Computed values

Q: What does PET-OMat-S (machine-learned potential) give for intermetallic Ir$_{3}$Co$_{4}$Pt (space group #99)?
A: The volume is 13 Å³/atom.

Q: What does DFT (PBEsol) give for In1 La1 Se1 Te2 Zn1 (space group #6)?
A: The volume is 32 Å³/atom.

Task: estimate the MACE-MPA-0 (machine-learned potential) result for intermetallic LaPrLi$_{2}$In$_{10}$ (space group #139).
Answer: volume 25 Å³/atom

Q: What does DFT (PBEsol) give for MgCd3ZnTe5 (space group R3m)?
A: The volume is 33 Å³/atom.

Q: What does PET-OMAD-S (machine-learned potential) give for As2 Bi1 P3 Y6 (space group #5)?
A: The volume is 24 Å³/atom.

Q: What does DFT (r2SCAN) give for molybdenum ruthenium germanide (Mo$_{3}$RuGe$_{4}$) (space group #146)?
A: The volume is 15 Å³/atom.

Task: estimate the HSE06+D3 result for Bi3 S2 Sb1 Se2 Te2 (space group #6).
Answer: volume 30 Å³/atom

Q: What does DFT (r2SCAN) give for CdTe (space group Pmmn)?
A: The volume is 38 Å³/atom.
In experiments on CdTe (F-43m), the volume is 34.01 Å³/atom (diffraction).

Q: What does hybrid DFT (HSE06) give for F4 Ge1 Si3 Sr4 (space group #6)?
A: The volume is 20 Å³/atom.

Q: What does r²SCAN+rVV10 give for VNi7 (space group Amm2)?
A: The volume is 11 Å³/atom.

Q: What does rev-vdW-DF2 give for S2 Sc1 Te1 (space group #11)?
A: The volume is 21 Å³/atom.

Task: estimate the DFT (r2SCAN) result for InGaSbAlAs4 (space group I-4).
Answer: volume 27 Å³/atom

Q: What does hybrid DFT (HSE06) give for lithium beryllium antimonide (LiBeSb) (space group #129)?
A: The volume is 18 Å³/atom.
In experiments on LiBeSb (P63mc), the volume is 16.78 Å³/atom (diffraction).

Task: estimate the PET-MAD-S 1.6 (machine-learned potential) result for orthorhombic perovskite CaZrO$_{3}$.
Answer: volume 13 Å³/atom
Experimentally, it has a volume of 12.87 Å³/atom (diffraction).

Q: What does r²SCAN+D3(BJ) give for RuPt5 (space group P4/mmm)?
A: The volume is 15 Å³/atom.

Q: What does DFT (r2SCAN) give for intermetallic TaAg$_{2}$Pt$_{2}$ (space group #8)?
A: The volume is 16 Å³/atom.

Task: estimate the PET-MAD-S 1.6 (machine-learned potential) result for intermetallic CaMg$_{3}$Zn (space group #11).
Answer: volume 24 Å³/atom

Task: estimate the DFT (r2SCAN) result for intermetallic TaZn$_{8}$ (space group #139).
Answer: volume 14 Å³/atom

Q: What does MACE-MPA-0 (machine-learned potential) give for silver cadmium oxide (Ag$_{2}$CdO$_{4}$) (space group #88)?
A: The volume is 13 Å³/atom.

Task: estimate the MACE-MPA-0 (machine-learned potential) result for bismuth gallium aluminum nitride (BiGa$_{2}$AlN$_{4}$) (space group #40).
Answer: volume 13 Å³/atom

Task: estimate the hybrid DFT (HSE06) result for As1 Rh1 Se1 (space group #198).
Answer: volume 17 Å³/atom

Q: What does MACE-MPA-0 (machine-learned potential) give for InCrO3 (space group Pnma) (remark: not the ground state)?
A: The volume is 11 Å³/atom.

Task: estimate the DFT (r2SCAN) result for Al2 S1 Se1 Te1 (space group #9) (remark: doubtful: two programs disagree under PBEsol).
Answer: volume 27 Å³/atom

Task: estimate the DFT (r2SCAN) result for Ir2 Se3 Te1 Zr12 (space group #174).
Answer: volume 20 Å³/atom